Ni5Rh5Ir2 (C2/m) by r²SCAN => volume 12.6 Å³ per atom
GdN3Y2 (No. 164) by r²SCAN => volume 14.9 Å³ per atom
Ca3Ni7Pd2 (No. 166) by r²SCAN => volume 15.1 Å³ per atom
Y2Pd2Pt4P (I4/mmm) by r²SCAN => volume 17.6 Å³ per atom
C10H20I2N2O2Si2 (P21/c) by r2SCAN+rVV10 => volume 10.9 Å³ per atom
manganese trifluoride (No. 221) by r2SCAN+U => volume 14.1 Å³ per atom [experiment: MnF3 (C2/c): volume = 12.55 Å³/atom (diffraction)]
CsGaS4Th (No. 11) by r2SCAN+rVV10 => volume 27.7 Å³ per atom
AlNiYb (No. 189) by r²SCAN => volume 17.5 Å³ per atom
CsPbCrCl6 (P312) by r2SCAN+U+rVV10 => volume 33.9 Å³ per atom
Ca7MgZn2 (I4/mmm) by r²SCAN => volume 34.2 Å³ per atom
As2PtSc6Se3 (No. 12) by r²SCAN => volume 20.6 Å³ per atom
N4UY3 (No. 139) by r²SCAN => volume 14.7 Å³ per atom
ordered SrGe0.25Si0.75 (No. 25) by r²SCAN => volume 27.9 Å³ per atom
O8RbRh4 (No. 12) by r²SCAN => volume 12.0 Å³ per atom
Co3Pt (No. 139) by r²SCAN => volume 12.2 Å³ per atom
CeScSi-type GdGeTi by r²SCAN => volume 21.5 Å³ per atom [experiment: volume = 21.17 Å³/atom (diffraction)]